DFT results

formula, space group, case, method, cell volume per atom [A^3/atom], experiment
B7P2As3Sb2, No. 160, +2.4% isotropic strain within the (11-20) plane, PBEsol, 14.7, -
YSc2InN, P4/mmm, -, r2SCAN, 19.3, -
Zn2SiO4, No. 121, -, r2SCAN, 12.3, Zn2SiO4 (R-3): volume = 12.46 Å³/atom (diffraction)
TaNbCo4Al6, No. 139, -, HSE06, 12.9, -
Cs2AcLaTeS3, No. 6, -, BLYP, 39.3, -
ZnTe, No. 216, -0.5% isotropic strain within the (001) plane, r2SCAN+D3(BJ)+SOC, 27.9, unstrained ZnTe (F-43m): volume = 28.22 Å³/atom (diffraction)
Ba2H2O2ClBr, No. 156, -, HSE06, 23.1, -
K3GaP2O8, No. 12, -, MACE-MPA-0 (machine-learned potential), 13.7, -
TiIr, No. 62, -, PBEsol, 14.8, TiIr (P4/mmm): volume = 14.74 Å³/atom (diffraction)
In4GaSb5, Imm2, -, r2SCAN, 33.9, -
HfZr2Ru3, No. 123, uniaxial strain ∥ [001]: -1.5%, HSE06, 16.9, -
HfZr5Ga3N3, Cm, -, GAM, 16.2, -